DFT results

Crystal, Symmetry, System, Method, Remark, Result, experiment
pristine m-HfO2(-111) surface, -, "band of the rock of CH3 bonded to N (mixed with the antisymmetric N-C stretch of CH3 bonded to N; the 3rd highest in wavenumber of 3 such; 5 modes per cell) at the reacting site after the step SiMe2(NMe2)2 → SiMe2(NMe2)* + NMe2*, slab model with a cell area of 1.3 nm²", r2SCAN+rVV10, the product may have lower forms, band composition (share of the assigned motion) 76 %, -
[Mn(C2H7NO)(OH)(H2O)3]⁺ dissolved in water, -, "octahedral, sextet, ligand bound by 1 alcohol OH and 1 amine N, protonated at coordinated alcohol O; ligand, in any protonation state: ethanolamine", ωB97M-V/SMD//B3LYP-D4 with no outer waters, -, Mn–ligand Wiberg bond order (amine N donor) 0.17; bond order (Wiberg) between Mn and the ligand alcohol OH 0.12; Wiberg bond index (WBI) between Mn and the hydroxo ligand 0.33; lowest Mn–OH2 Wiberg bond index 0.12; largest Wiberg index between manganese and any aqua ligand 0.13, -
one adsorbed Ti atom on an Mo(211) substrate, -, -, r2SCAN+rVV10, this method missed its lab check on barriers; the program warned about an electronic state; the slab's magnetism may be an artefact, surface exchange barrier 1.423 eV, -
4H-SiC, P63mc, "Ir on Si's site, 4H polytype, charge 0, spin 1/2, on the hexagonal site of Si, about Cs symmetry, nucleus: Ir with 4 C at 1.99 to 2.05 Å, part of the defect and with the most spin", PBEsol on HSE06 geometries, -, integrated spin magnetization in the atom's Voronoi volume 0.319 electrons, -
the reaction CHCHO* → HCO* + CH* on Rh(100), -, -, harmonic transition-state theory on rev-vdW-DF2, this method missed its lab check on barriers, "200 °C forward rate constant, log10(k/s⁻¹) 2.2; 300 °C forward rate constant, log10(k/s⁻¹) 4.2; 400 °C forward rate constant, log10(k/s⁻¹) 5.6; 300 °C reverse rate constant per site at unit coverages, log10(k/s⁻¹) -2.7", -
single W atom bound to the Si-terminated tetragonal WSi2(112) slab already carrying 4.8 I adatoms per nm², -, periodic surface cell of 1.24 square nanometres, rev-vdW-DF2, -, net Bader charge of the adsorbate 0.27 e; Δφ on adsorption -0.18 eV; highest unscaled harmonic adsorbate frequency ω_max 176 cm^-1, -
GaN(10-10) (clean surface), -, "Si atom (bonded to N and 3 C) of intact adsorbed SiMe3(NMe2), 1.01 nm⁻² coverage", HSE06 ΔSCF on r2SCAN+rVV10 geometries, "its lab check passed, but had no case like this; at best metastable, as a reacted form is lower", binding energy Eb of the silicon 2p3/2 level with respect to the vacuum level of the surface without adsorbates (calibrated to one measured line) 106.20 eV, -
ZrN, "Fm-3m, #225", "O interstitial (O_i), most favorable position, O surrounded by 4 Zr and 4 N atoms, with respect to O in gaseous O2", r2SCAN+rVV10 on rescaled r2SCAN geometries, not checked against measurements, solution energy E_sol excluding zero-point energy -0.90 eV; ΔE_sol (with r2SCAN ZPE correction) -0.83 eV, -
insertion MoO2Cl2(g) + SiHCl(g) → MoO2(SiHCl2)Cl(g), -, -, PW6B95-D3(BJ)//ωB97X-D3(BJ), "the same calculation in ωB97M-V missed its lab check on transition metals' reaction enthalpies; a species has a lower, rearranged form", ΔHr(T = 298 K) -168.2 kJ/mol, -
amorphous 2:1:3 indium-gallium-zinc oxide, -, "Zn atom (bonded to 4 O; 3.78 Å from the defect) at an O vacancy (charge +2; the missing O was bonded to 1 In, 1 Ga and 2 Zn; nearest metals Zn at 2.1 Å, Zn at 2.3 Å, In at 2.4 Å, Ga at 2.4 Å and Zn at 3.3 Å)", r²SCAN, "not checked against measurements; a learned potential made the glass; without the cell's charged background, about 0.2 eV higher per unit of positive charge; with the core hole its sign may differ", "Zn 1s binding energy shift without final-state effects, relative to the Zn average in the defect-free film -0.01 eV; Zn 1s binding energy shift in the initial-state approximation, relative to the same atom without the defect 0.26 eV", -
(101) surface of α-cristobalite SiO2 with a single-silanol density of 4.9 nm⁻², -, "N atom (in C6H17N3Zr; bonded to 2 C and Zr; accepting an H bond from O) of the adsorbed product of the step O-Zr(NMe2)3* + O → O-Zr(NMe2)2(NMeCH2)* + OH (earlier: Zr(NMe2)4 binds at O-H and loses NMe2 as HNMe2), 0.61 nm⁻² coverage", r2SCAN on r2SCAN+rVV10 geometries, the product may have lower forms, "Bader effective charge of nitrogen in the ground state -1.32 e; Bader atomic charge q(N) in the core-hole final state, hole charge counted -1.22 e; ground-state spin moment on the nitrogen atom 0.16 Bohr magnetons; m_spin at the N site (core hole present) 0.09 Bohr magnetons; change in adsorbate Bader electron population from the ground state to the core-hole state (overestimates electron transfer) 0.15", -
anatase TiO2, I41/amd, "vanadium (V, which isn't a vacancy) on Ti's site, net spin 1 μB at charge +2 and 0 μB at charge +1", HISS, the same atoms are lower as another defect; the host itself traps this carrier about as well; this method missed its lab check, (2+/+) CTL above the VBM 1.25 eV; (2+/+) CTL below the CBM 3.21 eV, -
ReCoB, "Pnma, #62", -, GGA-PBEsol, the lattice has imaginary phonons at 295 K in one or more functionals, lattice constant a 5.5557 Å; cell length b 3.2696 Å; lattice parameter c 6.4226 Å, "a = 5.648, b = 3.221, c = 6.554 Å (diffraction, on the paper's own axes)"
(0001) surface of β-Si3N4 terminated by NH2 (6.0 nm⁻²) and NH (6.0 nm⁻²), -, "etch step (*N)SiF3 + CHF3(g) → *N(CHF2) + SiF4(g) (CHF3 breaking the last Si-N back bond; once the site has reacted with 2 HF), lateral cell size: 1.50 nm²", HSE06-D3(BJ)//r2SCAN+rVV10, -, "calculated HOMO–LUMO gap of the thin slab before the step, including surface states 4.50 eV; highest occupied level of the slab relative to the vacuum level before reaction -5.32 eV; lowest unoccupied level of the slab relative to the vacuum level before reaction -0.82 eV; calculated thin-slab E_gap incl. surface states after reaction and desorption of any volatile product 4.47 eV; highest occupied energy level of the slab relative to vacuum after the reaction step and removal of any gaseous product -5.27 eV; slab LUMO energy vs. vacuum after reaction, with any gas-phase product removed -0.80 eV", -
(1-102)-oriented α-Al2O3 with 6.6 HBr/nm² adsorbed on a previously adsorbate-free surface, -, in-plane supercell area: 1.22 nm2, r2SCAN+rVV10, "a rebuilt layer, which a real surface needn't reach", "q_Br from Bader charge analysis, averaged over added Br with 1 Al in the first coordination shell -0.77 e; mean Br-Al bond length for added bromine bonded to 1 Al 2.378 Å", -
amorphous Ga-Zn-O with Ga:Zn = 1:1, -, "Ga atom (bonded to 4 O; 3.05 Å from the defect) at interstitial H (charge +1; as a hydroxyl; nearest metals Zn at 2.3 Å, Zn at 2.3 Å, Ga at 2.4 Å, Zn at 2.5 Å and Ga at 3.0 Å)", r²SCAN, "not checked against measurements; a learned potential made the glass; without the cell's charged background, about 0.2 eV higher per unit of positive charge; with the core hole its sign may differ", "Ga 1s binding energy shift without final-state effects, relative to the Ga average in the defect-free film 0.21 eV; Ga 1s binding energy shift in the initial-state approximation, relative to the same atom without the defect 0.10 eV", -
amorphous Ga-Zn-O with Ga:Zn = 5:1, -, "Ga atom (bonded to 4 O; 3.79 Å from the defect) at an O vacancy holding one H (charge +1; as H on metal; the missing O was bonded to 3 Ga; nearest metals Ga at 1.9 Å, Ga at 2.0 Å, Ga at 2.3 Å, Ga at 3.4 Å and Ga at 3.4 Å)", r²SCAN, "not checked against measurements; a learned potential made the glass; without the cell's charged background, about 0.2 eV higher per unit of positive charge; with the core hole its sign may differ", "Ga 1s binding energy shift without final-state effects, relative to the Ga average in the defect-free film -0.16 eV; Ga 1s binding energy shift in the initial-state approximation, relative to the same atom without the defect 0.00 eV", -
Ge, "Fd-3m, #227", "Pd_Ge at the 90° Shockley partial, Burgers vector 1/6⟨112⟩, line along ⟨110⟩, glide plane (111), core structure: glide set, with the double-period reconstruction, one defect per 16.1 Å of line", r²SCAN, -, "dNN(Pd), bulk, q = 0 2.40 Å; net charge on the palladium atom from Löwdin population analysis, for the bulk defect with total charge 0 0.40 e; ΔV_rel (bulk, q = 0) -1.5 Å^3", -
sublimation Y2(OtBu)2(C5H5)4(s) → Y2(OtBu)2(C5H5)4(g), -, "molecular crystal, SG P21/c, 2 f.u./primitive cell, hypothetical packing modeled on the Er analog", rev-vdW-DF2, this method missed its lab check on differences between like compounds; this functional's sublimation energies depend on the pseudopotentials, energy of sublimation in the static-lattice approximation 172.3 kJ/mol; sublimation enthalpy ΔH_sub at 298 K 168.2 kJ/mol; ΔE (crystal → unrelaxed gas-phase molecules) 176.0 kJ/mol; molecular relaxation energy (gas-phase minimum minus isolated molecule at its crystal geometry) -3.8 kJ/mol, -
interstitial O near the interface of amorphous HfO2 on amorphous SiO2, -, "1.0 Å into the amorphous HfO2 from interface 2, bonded to 2 Hf + 1 O at charge +2, bonded to 2 Hf + 1 Si at charge -2, Fermi level at the VBM of amorphous HfO2, against O2 molecules", r²SCAN, one site in one model; the defect moves or rebonds away from this site; not converged with the cell's size; not checked against measurements, formation energy for a defect charge of -2 3.19 eV, -
Si2N2O, -, "knocked-on silicon atom, sinoite structure, c < b < a, PKA bonded to 3 N and 1 O, 200-atom cell, 0 K, recoil along [-1 -0.34 0.94], 36° from the nearest bond direction, impact parameter 0.9 Å to the N atom 3.8 Å ahead", r2SCAN molecular dynamics, not checked against measurements, stored energy E_stored of the relaxed displacement damage from a primary knock-on atom of 35.7 eV 16.16 eV, -
Cu(hfac)(vtms) adsorbed on Al-terminated θ-CuAl2(001) precovered with 1.6 hfac per nm², -, "1.83 nm² cell, hfac: hexafluoroacetylacetonate, vtms: vinyltrimethylsilane, SiC5H12", optB88-vdW//rev-vdW-DF2, "the same calculation in rev-vdW-DF2 missed its lab check on clean surfaces; the surface itself rearranges; the layer rearranges into a higher form than its reference, and a lower one may exist", adsorption energy E_ads (negative = bound) -2.99 eV, -
"single Nb atom adsorbed at an A-type, square-microfaceted step of Pd(111)", -, -, transition-state theory on PBEsol, "the same calculation in r2SCAN+rVV10 missed its lab check on barriers; the adatom is metastable, as it's lower once it enters or rearranges the surface", "interlayer mass-transport rate per path, hopping mechanism, downward, at 25 °C 1.4e-15 s⁻¹; interlayer mass-transport rate per path, hopping mechanism, downward, at 100 °C 4.3e-10 s⁻¹; interlayer mass-transport rate per path, hopping mechanism, downward, at 250 °C 0.00075 s⁻¹; interlayer mass-transport rate per path, hopping mechanism, downward, at 400 °C 2.2 s⁻¹", -
Si2H6_ad on the mixed Co–Si termination of CoSi(100) already covered by Si adatoms at an areal density of 13.7 nm⁻², -, periodic surface cell of 1.17 square nanometres, RPBE//rev-vdW-DF2, the same calculation in rev-vdW-DF2 missed its lab check on clean surfaces, adsorption energy E_ads (negative = bound) 0.22 eV, -